DFT results

compound	space group	system	method	remark	result	experimental value
FeGaMn	I4mm, no. 107	neutral gallium vacancy (V_Ga), 27 atoms per supercell	PBEsol+DMFT	-	maximum dynamically screened moment of a d shell in the paramagnetic state 0.791 Bohr magnetons; maximum equal-time d-shell moment 2.228 Bohr magnetons	-
As3Ga6P2Sb	Pmm2, no. 25	neutral phosphorus vacancy (V_P), 24-site supercell, all Δμ = 0 relative to the elemental phases	DFT (PBEsol)	-	formation energy E_f 2.9 eV	-
C2Ta3	R-3m, no. 166	zirconium-for-tantalum substitution (Zr_Ta) (6-fold site), 1/21 substitution	HSE06 hybrid DFT	-	energy of substitution -0.5 eV	-
Cu7Ir	Fm-3m, no. 225	silver-for-copper substitution (Ag_Cu) (next to 10 Cu and 2 Ir), 1/28 substitution	r2SCAN meta-GGA	-	DOS near E_F (about ±0.4 eV) 0.475 states/eV per atom	-
Ag4Ba4CoO4Se4Zn	Cmmm, no. 65	-	HSE06 hybrid DFT	-	highest spin moment of any atom 2.638 Bohr magnetons	-
CHf3N2	P4/mmm, no. 123	neutral nitrogen vacancy (V_N) (site 2 of 3), 48 atoms per supercell	SG4	-	DOS near E_F (about ±0.4 eV) 0.253 states/eV per atom	-
Cu2O2Se2Sr2Zn	I4/mmm, no. 139	(100) surface, film 4.0 angstroms in thickness	DFT-LDA	-	calculated E_g 0.3 eV	bulk Cu2O2Se2Sr2Zn (I4/mmm): band gap 2.16 eV (powder, diffuse reflectance)
CuHfInPt	F-43m, no. 216	(110) surface, film 9.1 angstroms in thickness	HSEsol+SOC	doubtful: it includes the strain energy of another functional's geometry	E_surf 1.8 J/m²	-